Crystal  Symmetry  Method  Shear modulus μ [GPa]  Tensile modulus [GPa]  lab value
Zn3Sc2  I4/mmm  r²SCAN  36  95  -
NiO  Fm-3m  r²SCAN  101  262  shear modulus 84 GPa (298 K, fully dense), Young's modulus 231.9 GPa (single crystal, 298 K)